Calculated properties

r2SCAN gives monoclinic MnSb2S4 [#12] a volume of 25 Å³ per atom. Experimentally, MnSb2S4 (Pnma) has a volume of 22.45 Å³/atom (diffraction). the Hubbard-I limit (on PBEsol, with multiplets scaled to measurement) predicts that samarium zinc silicide (SmZnSi) [#194] has a height of the empty 4f level above the Fermi level of 1.25 eV and a valence of the lanthanide in the Hubbard-I limit of 3. r2SCAN gives MnZnGa intermetallic [#129] a formation energy of 0.0 eV per atom. r2SCAN gives Rb2BiO3 [C2] a volume of 19 Å³ per atom.